formula & space group & theory & net moment [μB/atom] & experimental value \\
\hline
Cr₃Pt₃Cs₄S₈ & Cmm2, No. 35 & DFT-PBE & 0.0 & - \\
cubic FeBaO₃ & Pm-3m, No. 221 & DFT-PBE & 0.7 & saturation moment per atom 0.7 μB (cubic perovskite, powder, in a saturating field, magnetisation) \\
MgPd3HgIn & P4/nmm & DFT-r2SCAN & 0.0 & - \\
Fe2Mo2O9 & R-3 & r²SCAN+U & 0.0 & - \\